Task: estimate the LAK result for the lutetium cadmium sulfide Lu₂CdS₄ (Fd3̄m).
Answer: calculated smallest direct gap 2.025 eV
In the lab, Lu2CdS4 (Fd-3m) shows a band gap of 2.5 eV (powder, 300 K, optical).

Task: estimate the GGA-PBE result for Sn2GeSi (P3m1) (+1% uniaxial strain along [0001]).
Answer: volume 29.0 Å³ per atom

Q: What does DFT-LDA give for Ba₃NAs (Pm3̄m) (uniaxial strain ε = +1% along [111])?
A: The volume is 30.2 Å³ per atom.

Q: What does LAK give for PbMoO3 (Pm-3m) (at 20 GPa)?
A: The density of states within about 0.2 eV of the Fermi level is 0.382 states/eV per atom.

Task: estimate the GGA-PBE result for the copper zinc oxide CuZnO₂ (P4̄m2).
Answer: volume 12.0 Å³ per atom

Task: estimate the GGA-PBE result for full-Heusler MnCo₂Si.
Answer: elastic constant C12 172.7 GPa, elastic constant C44 144.8 GPa, largest spin moment on one atom 2.896 μB, Poisson's ratio (Hill average) 0.287, longitudinal speed of sound in a polycrystal 7.000 km/s and transverse speed of sound in a polycrystal 3.825 km/s
Experimentally, it has an ordered moment of 3.57 μB (Heusler, for Mn).

Q: What does GGA-PBEsol give for AuCu3-type YIn3 (Pm-3m)?
A: The density of states within about 0.2 eV of the Fermi level is 0.443 states/eV per atom and the mean Fermi velocity is 7.184 10⁵ m/s.

Q: What does GFN1-xTB (tight binding) give for B2NP (R3m) (+1% biaxial strain in the (0001) plane)?
A: The energy relative to the unstrained cell is 2.528 meV/atom and the mean in-plane stress, positive in tension is 4.466 GPa.

Q: What does SevenNet-0+D3(BJ) (machine-learned potential) give for 6H-silicon carbide?
A: The volume is 10.3 Å³ per atom.
Experimentally, SiC (P63mc) has a volume of 10.36 Å³/atom (6-layer polytype, diffraction).

Q: What does PET-OMAD-S (machine-learned potential) give for AgLi₃C₂O₆ (C2/m) (at 12 gigapascals)?
A: The volume is 8.6 Å³ per atom.

Task: estimate the SevenNet-l3i5 (machine-learned potential) result for AgSbSeTe (P3m1).
Answer: elastic constant C44 4.48 GPa

Q: What does CHGNet 0.3.0+D3(BJ) (machine-learned potential) give for indium monosulfide (P6̄m2) (remark: without LO-TO splitting)?
A: The highest zone-center phonon frequency is 232 cm⁻¹.
In the lab, InS (Pnnm) shows a highest zone-centre phonon of 317.6 cm⁻¹ (single crystal, 300 K, Raman scattering).

Task: estimate the GGA-PBEsol result for the Mo-Ir compound MoIr (R3̄m).
Answer: volume 14.6 Å³ per atom
When MoIr (Pmma) is measured, the volume is 14.64 Å³/atom (diffraction).

Task: estimate the HSE06@PBE result for the aluminum gallium nitride Al₅GaN₆ (P31m) (uniaxial strain ε = -4.5% along [0001]).
Answer: calculated smallest direct gap 5.026 eV

Q: What does GGA-PBE give for SiO2 (Fddd) (+1% uniaxial strain along [100])?
A: The volume is 14.1 Å³ per atom.
Experiment gives unstrained SiO2 (P3221) a volume of 12.56 Å³/atom (diffraction).

Q: What does PBE+D2 give for TiSiC₂ (P3m1) (remark: doubtful)?
A: The mean electron effective mass is 0.31 electron masses.

Q: What does SevenNet-l3i5 (machine-learned potential) give for ordered Hf₀.₅Ti₀.₅O₂ (P4/mmm)?
A: The volume is 10.2 Å³ per atom.

Task: estimate the PBE+D3(BJ) result for VReS2Se2 (P3m1).
Answer: volume 17.4 Å³ per atom

Task: estimate the GGA-PBE result for the niobium tin sulfide NbSn₃S₈ (R3̄m).
Answer: shear modulus (Hill average) 19.88 GPa, Young's modulus (Hill average) 50.22 GPa, elastic constant C11 57.26 GPa, elastic constant C12 23.02 GPa, elastic constant C13 18.48 GPa and elastic constant C33 87.43 GPa

Task: estimate the r2SCAN meta-GGA result for Ruddlesden-Popper strontium orthostannate (I4/mmm) ((001)-plane biaxial strain: +2%, cell clamped out of plane).
Answer: mean electron effective mass 0.36 electron masses

Q: What does PET-MAD-S 1.6+D3(BJ) (machine-learned potential) give for the barium zirconium titanium oxide Ba₃ZrTi₂O₉ (P3̄m1) (sheared by +1.5% between the [0001] and [11̄00] axes)?
A: The energy relative to the unstrained cell is 1.010 meV/atom and the shear stress is 1.639 GPa.

Task: estimate the EAM (force field) result for the Pb-Cu compound PbCu₂ (I4/mmm).
Answer: bulk modulus 84 GPa

Task: estimate the PET-OMat-S (machine-learned potential) result for ordered Ge₀.₁₂₅Si₀.₈₇₅C (P3m1).
Answer: lowest optical phonon at the zone centre (negative if imaginary) 95.46 cm⁻¹

Q: What does GGA-PBEsol give for perovskite-type RbNbO3 (Amm2)?
A: The formation energy is -2.58 eV per atom.